Simulation summary

rock-salt calcium oxide
functional: MACE-MPA-0 (machine-learned potential)
volume: 14.1 Å³ per atom
observed: volume = 13.91 Å³/atom (diffraction)

monoclinic SnCdCu₂SSe₃ (space group Cm, no. 8)
functional: DFT (r2SCAN)
lowest optical phonon at the zone centre (negative if imaginary): 50.34 cm⁻¹

orthorhombic In₂SrS₂Se₂ (space group Cccm, no. 66)
functional: DFT (PBEsol)
mean electron mass: 0.23 electron masses

monoclinic BiLaCs₂Se₄ (space group P2/m, no. 10)
functional: SG4
hole mass (harmonic mean over directions): 0.547 m_e

tetragonal strontium aluminum niobate (space group P4/mmm, no. 123)
functional: DFT (PBEsol)
lowest optical phonon at the zone centre (negative if imaginary): -48.50 cm⁻¹

InAl4N2P3 (space group R3m), +2% biaxial strain in the (10-10) plane
functional: hybrid DFT (HSE06)
calculated smallest direct gap: 0.297 eV
energy relative to the unstrained cell: 9.213 meV/atom
mean in-plane stress, positive in tension: 4.258 GPa

rhombohedral Al₃In₄Sb₃As₄ (space group R3m, no. 160), at the lattice parameters of In₄Ga₃Sb₃As₄
functional: PET-OMat-S (machine-learned potential)
lowest optical phonon at the zone centre (negative if imaginary): 24.02 cm⁻¹

monoclinic Na₂KSbSeS₃ (space group Cm, no. 8)
functional: hybrid DFT (HSE06)
calculated band gap: 3.01 eV